We ran r²SCAN on Pd2S3 (Pmmn) and found that its volume per atom is 22.4 Å³/atom.

We ran r²SCAN+rVV10 on SrMg₄Ag₂ (P4₂/mnm) and found that its calculated bandgap energy is 0.00 eV.

When ordered Sn₀.₅Ge₀.₅O₂ (P2₁/c) is calculated with the study of doping limits (r²SCAN, against HSE06's band edges), the n-type pinning energy below the CBM is -1.67 eV.

When LaCuSb₂(102) surface (P4/nmm) is calculated with r²SCAN, the surface formation energy is 0.73 J/m2.

When the (201) surface of Pr2CdSi2 (P4/mbm) is calculated with r²SCAN, the electron work function is 3.54 eV.

When zinc-blende CdS is calculated with r²SCAN+rVV10, the volume per atom is 25.0 Å³/atom. When it is measured, the volume is 24.81 Å³/atom (diffraction).

We ran HSE on NaAg₁₅Ga₁₆Se₂₄S₈ (P1) and found that its calculated bandgap energy is 1.66 eV.

We ran r²SCAN on BeCdSi₂P₄ (I4̄) and found that its volume per atom is 18.9 Å³/atom.

When ScGeTe₄(041) surface (Cmc2₁) is calculated with r²SCAN+D4, the surface formation energy is 0.20 J/m2.

When Ca₃In₂O₆ (Pbam) is calculated with r²SCAN, the EST (hole) is 0.505 eV and the position of the hole polaron level relative to the valence band edge is 1.66 eV.

When AgZn2InTe4 (I-4) is calculated with r²SCAN, the net magnetization is 0.00 Bohr magnetons per atom.

When δ-K₃AlF₆ is calculated with DD-RSH-CAM, the calculated DD-RSH-CAM band gap is 13.52 eV.

We ran GGA-PBEsol on FeCoSi2 (P21) and found that its B0 is 234 GPa.

When a He interstitial defect in NbGeSb (P4/nmm) is calculated with r²SCAN, the binding energy Eb of one inserted He atom is -2.78 eV, the volume occupied by a single inserted He atom is 6.8 Å³ and the Δμ_tot of the cell upon incorporation of a single He atom is 0.00 μB.

When NiZr(BO₃)₂(011̄2) surface (R3̄) (against: GaAs) is calculated with band alignment (HSE06, as a correction to r²SCAN+U) (remark: about 1.9 eV more on a face of like energy), the HSE06 CBO vs. GaAs is 0.34 eV.

When BaBe(PO₄)F (Cc) is calculated with r²SCAN, the B0 is 79 GPa.

When ordered Cd₀.₈Zn₀.₂Se (I4̄) is calculated with r²SCAN, the calculated density is 5.51 g/cc, the formation energy with respect to competing phases is 4 meV atom⁻¹ and the atomization energy per atom is 2.62 eV per atom.

When YMn₂O₅ (Pbam) is calculated with r²SCAN, the volume per atom is 10.9 Å³/atom.

When CuNbO₃ (Cmcm) is calculated with HSE, the minimum vertical separation between the two lowest conduction bands near the CBM (HSE06, up to 5 eV) is 0.16 eV.

When Sr₂NiH₅ (I4mm) is calculated with r²SCAN+rVV10, the B0 is 48 GPa.

We ran r²SCAN on cubic SnTe and found that its calculated density is 6.31 g/cc, its formation energy with respect to competing phases is -34 meV atom⁻¹ and its atomization energy per atom is 3.01 eV per atom. When it is measured, the density is 6.5 g/cm³ and the cohesive energy is 568 kJ/mol, or 2.94 eV per atom (heats of formation).

We ran r²SCAN on Cu₂GaAlTe₄ (I4̄) and found that its modulus of rigidity (G) is 28 GPa and its Young modulus is 71 GPa.

We ran r²SCAN on Ti7Co16PbGe8 (Fm-3m) and found that its max. atomic moment is 1.26 μB, its magnetization is 0.47 T, its abs(P(EF)) is 100 % and its E(lowest non-FM order) − E(FM) is 124 meV per magnetic atom.

We ran r²SCAN, against HSE06's band edges on Bi on the Hf site in Ca₂HfO₄ (Pbam) and found that its defect donor level below the conduction band edge is 3.15 eV, its acceptor level position above Ev is 2.36 eV and its deepest defect transition level, from the nearer of the VBM and CBM is 2.36 eV.